HfPbCO (P3m1), at 1.5 GPa; mBJ (remark: doubtful: the gap is so narrow that the bands may be crossed or inverted); calculated minimum direct band gap 0.257 eV
SrPbNb2O6 (P4/mmm); DFT-PBE; density 7.091 g/cm^3; mean nearest-neighbour (NN) spacing 2.197 Å; unit-cell parameter a 4.066 Å; unit cell dimension c 8.166 Å; ⟨dNN⟩ (Nb site, 6-fold coordination) 2.036 Å
cotunnite hafnium(IV) oxide, +1% biaxial strain in the (010) plane; DFT-PBE; longest Hf bond length in the first coordination shell 2.267 Å; lattice strain perpendicular to the (010) planes -0.790 %
In3GaAs2Sb2 (Cm), +1.2% biaxial strain in the (010) plane; DFT-PBEsol; V/N 30.3 Å³/atom
Ge7C (P3m1); PET-OMat-S (machine-learned potential); Hill shear modulus 43.49 GPa; E_Hill 107.0 GPa; single-crystal elastic constant C11 121.1 GPa; single-crystal elastic constant C12 44.84 GPa; single-crystal elastic constant C13 25.13 GPa; single-crystal elastic constant C33 163.7 GPa
HfSn2GeP4 (Cm); DFT-PBEsol; V/N 25.4 Å³/atom
molybdenum(IV) telluride (MoTe2), 2D sheet, +0.8% uniaxial strain in its plane, at right angles to a shortest lattice vector; Stillinger-Weber (force field); total energy per atom referenced to zero strain 0.587 meV atom⁻¹; in-plane uniaxial stress (+ tensile, − compressive) 0.637 N/m
TiSiO4 (Cmmm), -0.5% biaxial strain in the (001) plane; DFT (LDA); electron effective mass 0.82 m_e
α-trisilicon tetranitride (P31c), -1% biaxial strain in the (11-20) plane; GFN1-xTB (tight binding); V/N 11.3 Å³/atom; vs observed: unstrained Si3N4 (P31c): volume 10.49 Å³/atom (diffraction)
ordered Ta0.75Nb0.25S2, 2D sheet, +3% biaxial strain in its plane; DFT-r2SCAN; lowest zone-centre optic mode frequency (negative when imaginary) 92.88 cm⁻¹
CrAsO4 (Cmcm); PET-OMat-S+D3(BJ) (machine-learned potential) (remark: not the ground state); bulk modulus K 106 GPa
HgCd3STe3 (Pm); PET-OMAD-S (machine-learned potential); heat of formation -0.33 eV per atom